According to Stillinger-Weber (force field), wurtzite HgS has a mean atomic volume of 25 A^3/atom. Experimentally, HgS (F-43m) has a volume of 25.05 Å³/atom (diffraction). At the PET-OMAD-S (machine-learned potential) level, InGaSeS [Pm] (1 + 1 superlattice) shows a mean atomic volume of 23 A^3/atom. At the GGA-PBE level, SiGe [Pmma] (4 + 4 superlattice) shows a mean atomic volume of 22 A^3/atom. At the PET-OMAD-S (machine-learned potential) level, B₂AsSb [R3m, No. 160] shows a mean atomic volume of 16 A^3/atom. At the PET-OMAD-S (machine-learned potential) level, Ti2HfSiS8 [Pmmm] (1 + 1 superlattice) shows a mean atomic volume of 19 A^3/atom. According to MACE-MPA-0 (machine-learned potential), GdGeSn [I-4m2] has a mean atomic volume of 26 A^3/atom. According to PET-OMat-S (machine-learned potential), hexagonal TaB₂ has a mean atomic volume of 9 A^3/atom. In the lab, it shows a volume of 8.98 Å³/atom (diffraction). According to PET-OMAD-S (machine-learned potential), α-Ti [P63/mmc] has a mean atomic volume of 17 A^3/atom. In experiments on it, the volume is 17.64 Å³/atom (diffraction). At the GFN1-xTB (tight binding) level, MoSSe [P6̄m2, No. 187] (remark: doubtful: it relaxed to a cell whose proportions differ from the given one's by over 8%) shows a mean atomic volume of 19 A^3/atom. According to LDA, NbWSeSTe₂ [P3m1, No. 156] (m/n superlattice, m = 2, n = 2) has a mean atomic volume of 22 A^3/atom. At the GGA-PBE level, HfTaZr₂Nb₂N₆ [P3m1, No. 156] (m/n superlattice, m = 2, n = 2) shows a mean atomic volume of 11 A^3/atom. According to GGA-PBE, H₂CaCdO₂Cl₂ [P3m1, No. 156] (m/n superlattice, m = 3, n = 3) has a mean atomic volume of 16 A^3/atom. At the PBE+D3(BJ) level, In₃GaSe₂S₂ [P3m1, No. 156] shows a mean atomic volume of 26 A^3/atom. According to GGA-PBEsol, PbSiGe₂ [P3m1, No. 156] has a mean atomic volume of 26 A^3/atom. At the GGA-PBE level, the zirconium niobium silicide ZrNbSi₂ [Immm, No. 71] shows a mean atomic volume of 17 A^3/atom. According to SevenNet-l3i5 (machine-learned potential), rock-salt ZrN has a mean atomic volume of 12 A^3/atom. When ZrN (Fm-3m) is measured, the volume is 11.99 Å³/atom (diffraction). At the LDA level, the zinc oxide ZnO [P4/nmm, No. 129] (remark: doubtful: it relaxed to a cell whose proportions differ from the given one's by over 8%) shows a mean atomic volume of 10 A^3/atom. Experimentally, ZnO (P63mc) has a volume of 11.90 Å³/atom (293 K, diffraction). According to GGA-PBE, the tungsten titanium oxide WTiO₄ [Cmmm, No. 65] has a mean atomic volume of 11 A^3/atom. According to GGA-PBE, TiPtSi [F-43m] has a mean atomic volume of 17 A^3/atom. According to MACE-MPA-0 (machine-learned potential), Co4NiCu3 [P2] has a mean atomic volume of 11 A^3/atom. At the PBE+D3 level, Sr₆SnGeO₂ [Pmma, No. 51] (m/n superlattice, m = 2, n = 2) shows a mean atomic volume of 27 A^3/atom. At the GGA-PBE level, CuPd [P4/mmm] (3 + 3 superlattice) shows a mean atomic volume of 14 A^3/atom. Measurements on CuPd (Pm-3m) find a volume of 13.34 Å³/atom (diffraction). At the GFN1-xTB (tight binding) level, the indium aluminum gallium phosphide In₂AlGaP₄ [Pc, No. 7] (m/n superlattice, m = 2, n = 2) shows a mean atomic volume of 24 A^3/atom. According to PET-OMat-S (machine-learned potential), intermetallic Fe₄PdPtNi₂ [P4/mmm, No. 123] (m/n superlattice, m = 2, n = 2) has a mean atomic volume of 13 A^3/atom.